{"compound": "tetragonal In₂Si₂O₇", "space_group": "No. 92", "method": "DD-RSH-CAM with spin-orbit coupling", "calculated excess of the least direct gap over the band gap by DD-RSH-CAM [eV]": 0.05}
{"compound": "BiRhS", "space_group": "P213", "method": "r2SCAN+rVV10", "formation energy [eV per atom]": -0.52}
{"compound": "orthorhombic NaAlI₄", "space_group": "No. 52", "method": "r2SCAN", "volume [Å³ per atom]": 42.9, "experiment": "NaAlI4 (Pnma): volume = 41.29 Å³/atom (diffraction)"}
{"compound": "orthorhombic Sc₃FeC₄", "space_group": "No. 71", "method": "r2SCAN", "net magnetic moment [μB per atom]": 0.00}
{"compound": "hexagonal KNbSe₂", "space_group": "No. 194", "method": "r2SCAN+rVV10", "volume [Å³ per atom]": 22.6, "experiment": "volume = 22.34 Å³/atom (diffraction)"}
{"compound": "rhombohedral CaSn₂(OH)₆", "space_group": "No. 148", "method": "r2SCAN", "formation energy [eV per atom]": -1.43}
{"compound": "orthorhombic KBa₂Ag₃Te₆", "space_group": "No. 59", "method": "r2SCAN+rVV10", "formation energy [eV per atom]": -0.96}
{"compound": "monoclinic FeGaF₅", "space_group": "No. 12", "method": "r2SCAN+U", "density [g/cm³]": 4.18, "energy above competing phases [meV/atom]": 27}
{"compound": "orthorhombic Li₂Ti₃Pd₂AuAl₃", "space_group": "No. 44", "method": "B3LYP", "electronic permittivity": 22.36, "lowest optical vibration at Γ [cm⁻¹]": 94, "highest vibration at Γ, with the longitudinal shift [cm⁻¹]": 433}
{"compound": "rhombohedral Ta₃SiO₆", "space_group": "No. 148", "method": "r2SCANh", "volume [Å³ per atom]": 12.2}
{"compound": "trigonal CoMoTe₄", "space_group": "No. 156", "system": "spin-orbit: if heavy", "method": "Eliashberg theory (on r2SCAN's linear response, with PBEsol's spin-orbit correction)", "superconducting temperature by isotropic Eliashberg theory [K]": 3.2, "superconducting temperature by anisotropic Eliashberg theory in r2SCAN, with any correction for spin-orbit coupling [K]": 3.2, "electron-phonon coupling λ": 0.78, "logarithmic mean energy of the phonons that couple in r2SCAN, with any correction for spin-orbit coupling [meV]": 8.5, "Sommerfeld coefficient γ in r2SCAN, with any correction for spin-orbit coupling [mJ/(mol K²)]": 7.52, "London penetration depth without defects in r2SCAN, with any correction for spin-orbit coupling [nm]": 121}
{"compound": "Heusler Co2FeSn", "space_group": "Fm-3m", "system": "(100) surface", "method": "r2SCAN", "work function [eV]": 4.34}